Simulation summary

LDA run on Mg5Ba3Ge4 (P-43m, No. 215) finished: cell volume per atom = 28.3 Å^3/atom
optPBE-vdW run on RbAu (Fm-3m) finished: cell volume per atom = 43.9 Å^3/atom; vs expt.: RbAu (Pm-3m): volume 34.41 Å³/atom (293 K, diffraction)
SevenNet-l3i5 (machine-learned potential) run on Ga2Ag2SeSTe2 (C2, No. 5) finished: cell volume per atom = 27.7 Å^3/atom
HSE06 run on In3Ti (I4/mmm, No. 139) finished: cell volume per atom = 20.9 Å^3/atom
PBEsol run on Ba3OS2 (P-3m1, No. 164), +2.4% uniaxial strain along [1-100] finished: cell volume per atom = 27.8 Å^3/atom
PBEsol run on Hf2Si (I4/mcm, No. 140), -2% uniaxial strain along [110] finished: cell volume per atom = 18.0 Å^3/atom
LDA run on RuO4 (I-42m, No. 121), at 3 GPa finished: cell volume per atom = 12.2 Å^3/atom
BEEF-vdW run on GaZnAgSr (R3m, No. 160) finished: cell volume per atom = 25.0 Å^3/atom
r2SCAN+SOC run on BiAu4Ba4Sb3 (P-43m, No. 215) finished: cell volume per atom = 32.6 Å^3/atom
HSEsol+SOC run on KAgO2 (C2/c) finished: cell volume per atom = 19.2 Å^3/atom
PBEsol run on Al5GaN3As3 (P3m1, No. 156) finished: cell volume per atom = 15.9 Å^3/atom
Stillinger-Weber (force field) run on ZnCdSSe (Cm), at 1.5 GPa finished: cell volume per atom = 23.3 Å^3/atom
LDA run on AgNCO (P21/m, No. 11) finished: cell volume per atom = 13.5 Å^3/atom; vs expt.: volume 14.89 Å³/atom (diffraction)
PBEsol run on HfZnSiO5 (C2/c, No. 15) finished: cell volume per atom = 12.9 Å^3/atom
PET-MAD-S 1.6+D3(BJ) (machine-learned potential) run on Hf2SSe3 (C2/m) finished: cell volume per atom = 24.6 Å^3/atom
r2SCAN run on Ba2CN2BrI (Cm, No. 8), at 1.5 GPa finished: cell volume per atom = 27.4 Å^3/atom
LAK run on SnInPd2 (P4/mmm, No. 123) finished: cell volume per atom = 19.4 Å^3/atom
HSE06 run on InSc2YN (P4/mmm, No. 123), -0.75% uniaxial strain along [110] finished: cell volume per atom = 19.1 Å^3/atom
HSE03 run on SnGaZr4C2 (P-6m2, No. 187) finished: cell volume per atom = 17.4 Å^3/atom
PET-OMat-S (machine-learned potential) run on FeLuNO (P4/mmm, No. 123) finished: cell volume per atom = 12.2 Å^3/atom
LDA run on SnNi6Sb (P-6m2, No. 187) finished: cell volume per atom = 12.1 Å^3/atom
LDA run on NiAl4Si (P4/mmm) finished: cell volume per atom = 15.9 Å^3/atom
PBEsol run on Au2ZrYGe2 (P3m1, No. 156) finished: cell volume per atom = 19.2 Å^3/atom
r2SCAN run on CoIrSrSi2 (I-4m2, No. 119) finished: cell volume per atom = 17.2 Å^3/atom